First-principles data

| Crystal | Symmetry | Case | Functional | Computed smallest direct gap [eV] | experiment |
|---|---|---|---|---|---|
| BN | P-6m2 | +1% biaxial strain in the (0001) plane | rev-vdW-DF2 | 4.321 | BN (hexagonal (layered), P63/mmc): smallest direct gap 6.42 eV (film, 300 K, photocurrent excitation spectroscopy) |
| A-type lanthanum oxide | - | -3% biaxial strain parallel to (0001) | r²SCAN | 4.338 | La2O3 (C-form, Ia-3): optical gap 5.6 eV (film, onset of strong absorption, UV absorption edge) |
| AuSbV₂O₇ | C2, monoclinic | +3% biaxial strain parallel to (001) | WC | 2.021 | - |
| GeSSe | - | free-standing 2D crystal, in the unit cell of SnSSe | HSE | 1.408 | - |
| vanadyl arsenate | Pmn2₁, orthorhombic | - | PBE+D3(BJ) | 1.773 | - |
| Mg₃CdO₄ | Pm-3m, cubic | pressure: 1.5 GPa | GGA-PBEsol | 3.092 | - |
| Ba₂TiSnO₆ | P4/mmm, tetragonal | +0.5% biaxial strain parallel to (001) | HSE | 3.412 | - |
| LiBiSn2O6 | R3 | at 2 GPa | HSE06@PBE | 4.248 | - |
| HfZrSnS₆ | P3m1, trigonal | - | GW (G₀W₀@PBE) | 2.431 | - |
| Cs₃BiSbBr₉ | P3m1, trigonal | uniaxial strain ∥ [1-100]: +2.4% | HSE06@PBE | 2.969 | - |
| beta-germanium nitride | - | - | PW91 | 1.680 | - |
| BaPbTi₂O₆ | Amm2, orthorhombic | - | GGA-PBEsol | 2.460 | - |
| InGa₂Al₃As₆ | Cm, monoclinic | in the unit cell of InGa₂Al₃P₆ | PBE0@PBE | 2.689 | - |
| HgZnSnS₄ | I-4, tetragonal | uniaxial strain ∥ [110]: -1.5% | HSE06@PBE | 2.182 | - |
| BiInSe₂Te | - | free-standing 2D crystal, -1% equibiaxial in-plane strain | GLLB-SC | 2.075 | - |
| InB5N6 | Cm | - | HSE06@PBE | 1.885 | - |